Calculated properties

DFT (PBE) gives cesium manganese iodide in P63/mmc a mean atomic volume of 42.3 Å³ per atom. In experiments on CsMnI3 (P63/mmc), the volume is 40.42 Å³/atom (diffraction).
DFT-LDA predicts that cubic perovskite strontium stannate (under 16 GPa pressure) (remark: doubtful) has a directional harmonic mean hole mass ⟨1/mh*⟩⁻¹ of 0.936 mₑ.
PET-OMat-S (machine-learned potential) predicts that Nb4AlC3 in P63/mmc (under uniaxial strain of -1.5% in the [1-100] direction) has a strain-induced change in total energy of 3.018 meV atom⁻¹ and an applied uniaxial stress (σ > 0 for tension) of -4.905 GPa.
SevenNet-l3i5+D3(BJ) (machine-learned potential) gives InGa3Se3S in P3m1 ((0001) biaxial strain, ε = -2.4%) a strain-induced change in total energy of 10.12 meV atom⁻¹ and a mean in-plane normal stress in the tension-positive convention of -2.830 GPa.
DFT (PBE) predicts that PtVGeSi in Pm has an electronic density of states near the Fermi level (within about 0.2 eV) of 0.637 states/eV per atom.
DFT (r2SCAN) predicts that Hf2N2Se in P-3m1 has an elastic stiffness coefficient c13 of 95.36 GPa, an elastic stiffness coefficient c33 of 287.4 GPa, an elastic stiffness coefficient c44 of 100.3 GPa, a Voigt-Reuss-Hill Poisson ratio ν_VRH of 0.278, a longitudinal sound velocity vl (polycrystalline) of 5.305 km s⁻¹ and an isotropic aggregate VS of 2.944 km s⁻¹.
r²SCAN+D3(BJ) predicts that SrZrO2Te in P4/mmm has a bulk elastic modulus of 95 GPa.
SevenNet-0+D3(BJ) (machine-learned potential) predicts that ZrHf2SiO8 in Pm has a mean atomic volume of 11.4 Å³ per atom.